DFT results

Calculations on orthorhombic barium fluoride with PET-OMAD-S (machine-learned potential) yield a volume of 17.6 Å³/atom. Measurements on BaF2 (Fm-3m) find a volume of 19.86 Å³/atom (diffraction).
With r²SCAN+rVV10, we obtain for VCr<sub>3</sub>Se<sub>3</sub>S<sub>3</sub> in No. 1 (remark: not the ground state) a volume of 18.7 Å³/atom.
With HSE06 hybrid DFT, we obtain for BaMg<sub>2</sub>Cu<sub>2</sub> in No. 139 (-0.75% uniaxial strain along [001]) a volume of 24.5 Å³/atom.
With MACE-MPA-0 (machine-learned potential), we obtain for IrIn<sub>6</sub> in No. 123 (at 2 GPa) a volume of 23.8 Å³/atom.
Calculations on YScAl<sub>4</sub> in No. 216 with AM05+U yield a volume of 18.8 Å³/atom.
With HSE06 hybrid DFT, we obtain for LiLaScCd in F-43m a volume of 26.1 Å³/atom.
With SG4, we obtain for InGa<sub>4</sub>P<sub>5</sub> in No. 160 a volume of 21.0 Å³/atom.
With SCAN, we obtain for TiPdNiGa in No. 216 a volume of 13.6 Å³/atom.
Calculations on Hg<sub>3</sub>PbS<sub>4</sub> in No. 215 with r2SCAN meta-GGA yield a volume of 28.2 Å³/atom.
With SevenNet-l3i5+D3(BJ) (machine-learned potential), we obtain for MgGeTeO<sub>6</sub> in No. 149 a volume of 11.0 Å³/atom.
Calculations on TiPtGe in No. 186 with r2SCAN meta-GGA yield a volume of 16.3 Å³/atom.
With DFT (PBEsol), we obtain for LuCoSi in No. 129 a volume of 15.8 Å³/atom.